First-principles data

| Compound | Symmetry | System | Functional | Remark | Result | measured |
|---|---|---|---|---|---|---|
| PbCrO4 | Pnma | - | DFT-PBEsol | - | cell volume per atom 15 Å3/atom | volume = 14.40 Å³/atom (diffraction) |
| SnBr$_4$ | P$\bar{4}$3m, No. 215 | - | PET-OMat-S+D3(BJ) (machine-learned potential) | - | cell volume per atom 37 Å3/atom | SnBr4 (P21/c): volume = 38.96 Å³/atom (diffraction) |
| La2ScTiO6 | Pm | - | PET-OMat-S (machine-learned potential) | without LO-TO splitting | highest Γ-point phonon frequency 601 cm⁻¹ | - |
| LaAgO$_2$ | R$\bar{3}$m, No. 166 | at 10 GPa | DFT-PBEsol | - | ε(0) 10 | - |
| Zn2SSe | P63mc | - | DFT-HSE06 | - | calculated band gap E$_g$ 2.7 eV | - |
| PbCdSe$_2$ | P3m1, No. 156 | - | PET-OMAD-S (machine-learned potential) | without LO-TO splitting | highest Γ-point phonon frequency 178 cm⁻¹ | - |
| ScTiIr$_4$ | F$\bar{4}$3m, No. 216 | - | PET-MAD-S 1.6 (machine-learned potential) | - | cell volume per atom 16 Å3/atom | - |
| NaLiC2 | Imm2 | +3% biaxial strain in the (010) plane, other dimensions held | DFT-PBE | - | calculated min. direct gap 3.539 eV | - |
| ScGe$_2$NbO$_6$ | Amm2, No. 38 | -1% biaxial strain in the (001) plane | DFT-PBEsol | - | cell volume per atom 13 Å3/atom | - |
| Ta$_2$Cl | C2/m, No. 12 | - | PET-MAD-S 1.6 (machine-learned potential) | - | heat of formation -0.2 eV per atom | - |
| NiCoSi$_2$ | P2$_1$, No. 4 | on the lattice of IrCoSi2 | DFT-PBE | - | electronic DOS in a window of about ±0.2 eV centered on the Fermi energy 0.483 states/eV per atom | - |
| MgHgF$_4$ | Cmmm, No. 65 | - | DFT (LDA) | doubtful | lowest q = 0 optical phonon frequency ν$_{opt}$ (minus sign if imaginary) -33.84 cm⁻¹ | - |
| K$_2$MnF$_4$ | I4/mmm, No. 139 | +0.75% uniaxial strain along [110] | DFT-PBEsol | doubtful | calculated band gap E$_g$ 2.0 eV | - |
| WMo$_3$S$_8$ | P$\bar{6}$m2, No. 187 | on the lattice of WMo3Se8 | DFT-PBE | - | effective mass of electrons 0.59 m₀ | - |
| C15 ZrMo2 | Fd-3m | -0.8% uniaxial strain along [110] | PET-OMAD-S (machine-learned potential) | - | ΔE vs. the undeformed cell 0.443 meV atom⁻¹; applied uniaxial stress (σ > 0 for tension) -0.979 GPa | - |
| B1 ZrN | - | at 10 GPa | DFT (LDA) | - | cell volume per atom 11 Å3/atom | ZrN (Fm-3m) at ambient pressure: volume = 11.99 Å³/atom (diffraction) |
| GeBiSbTe₄ | C2/m, no. 12 | (010) biaxial strain, ε = -0.5% | DFT (LDA) | doubtful: the average over energy may be far from the value at the Fermi level itself, and can even change the other way | electronic DOS in a window of about ±0.4 eV centered on the Fermi energy 0.440 states/eV per atom | - |
| Ta2CrC3 | Immm | +1% biaxial strain in the (001) plane | DFT-PBEsol | - | longest Ta–neighbour distance in the first coordination sphere 2.226 Å; strain perpendicular to the (001) plane -0.717 % | - |
| SnSSe | Cc, No. 9 | - | MS2 | doubtful: it includes the strain energy of another functional's geometry | configurational energy (I212121 ordering taken as zero) 0.043 meV atom⁻¹ | - |
| Zr$_3$Si$_3$N$_8$ | R3, No. 146 | - | DFT-PBE | - | cell volume per atom 12 Å3/atom | - |
| TaWRu$_3$Co$_3$ | P4mm, No. 99 | +1.5% biaxial strain in the (001) plane, other dimensions held | DFT-r2SCAN | - | calculated band gap E$_g$ 0.0 eV | - |
| CdCuO$_2$ | R3m, No. 160 | +0.5% uniaxial strain along [0001] | WC | - | electronic DOS in a window of about ±0.2 eV centered on the Fermi energy 0.751 states/eV per atom; average Fermi velocity 2.068 10⁵ m/s; largest local spin magnetic moment μ$_{spin}$ 0.001 μ_B; ΔE vs. the undeformed cell 0.069 meV atom⁻¹; applied uniaxial stress (σ > 0 for tension) 0.554 GPa | - |
| AgCrF$_4$ | P2/c, No. 13 | - | PBE+U | - | cell volume per atom 15 Å3/atom | - |
| Ge$_2$SiN$_4$ | Pm, No. 6 | - | DFT-PBEsol | - | calculated band gap E$_g$ 2.9 eV | - |
| Cd$_4$SnS$_3$Te$_2$ | I4mm, No. 107 | - | DFT-r2SCAN | - | cell volume per atom 25 Å3/atom | - |
| BiTiO3 | R-3c | - | DFT-PBE | - | cell volume per atom 13 Å3/atom | - |
| Cu$_6$PtGa | P4/mmm, No. 123 | -3% biaxial strain in the (110) plane | DFT-PBE | - | strain perpendicular to the (110) plane 3.746 % | - |
| Ru2Cl3Br3 | Amm2 | +3% uniaxial strain along [100] | rev-vdW-DF2 | - | lattice constant a 5.891 Å; lattice parameter b 10.72 Å; cell length c 6.206 Å; calculated density 4.644 g/cm^3; mean NN distance 2.423 Å; minimum first-shell distance around Ru 2.381 Å | - |
| MoTaS$_3$Se | P3m1, No. 156 | on the lattice of MoReS3Se | DFT-PBEsol | - | electronic DOS in a window of about ±0.2 eV centered on the Fermi energy 0.404 states/eV per atom | - |
| HfMo2Si6 | C222 | - | PET-OMAD-S (machine-learned potential) | - | heat of formation -0.5 eV per atom | - |
| Y$_2$PtPdBi$_2$ | R3m, No. 160 | +1.12% shear strain between [11-20] and [1-100] | DFT-PBEsol | - | mean NN distance 2.860 Å; minimum first-shell distance around Y 2.859 Å; longest Y–neighbour distance in the first coordination sphere 2.887 Å | - |
| cubic PbZrO3 | Pm-3m | - | DFT-r2SCAN | doubtful | reciprocal of the direction-averaged inverse hole effective mass 1.586 m₀ | - |